crystal	space group	case	functional	formation energy [eV/atom]	measured
MgCd2P2	No. 164	-	r2SCAN	-0.32	-
HgAs2	No. 164	-	r2SCAN+D4	0.02	-
RbNi3HgS2	No. 166	-	PBEsol	-0.47	-
Mg7Hg4	No. 72	-	r2SCAN	-0.16	-
Pd2PtTl	No. 139	-	r2SCAN	-0.17	-
NaLaO(OH)2	No. 2	-	HSE06	-2.07	-
ThScIn2Sn4	No. 123	spin-unpolarized	r2SCAN+rVV10	-0.41	-
SbIO6	R-3	-	r2SCAN	-0.68	-
Zr5Pb3Te	No. 193	-	PBEsol	-0.47	-
ordered Cs0.5Rb0.5OCN	No. 28	-	r2SCAN	-1.08	-
As4OS4	No. 15	-	r2SCAN+rVV10	-0.25	-
barium disilicide	No. 194	-	r2SCAN	-0.43	BaSi2 (Pnma): formation enthalpy -140 kJ/mol (powder, Knudsen effusion vapour pressures)
GaTeI	No. 31	-	r2SCAN+rVV10	-0.49	-
ordered Ba0.5Sr1.5NCl	No. 160	-	r2SCAN+rVV10	-1.72	-
cesium tetrafluoroborate	No. 216	-	LDA	-3.23	CsBF4 (Pnma): formation enthalpy -1887.8 kJ/mol (298 K)
TaVH3	P4/nmm	-	r2SCAN	-0.21	-
chalcopyrite cadmium silicon phosphide	-	-	r2SCAN+rVV10	-0.28	formation enthalpy -108.8 kJ/mol
K2NaBi	No. 194	-	r2SCAN+rVV10	-0.53	-
MoSi2As2	No. 160	spin-unpolarized	HSE06	-0.07	-
YbNi2Si2	No. 139	-	r2SCAN	-0.77	-
Ca3SnTe4	No. 139	-	r2SCAN+rVV10	-1.50	-
Cu2CdTiSe4	No. 121	-	r2SCAN+rVV10	-0.67	-
Zr4SBr2	No. 160	-	r2SCAN	-1.19	-
BaPt2Bi2	P21/m	-	r2SCAN+rVV10	-0.69	-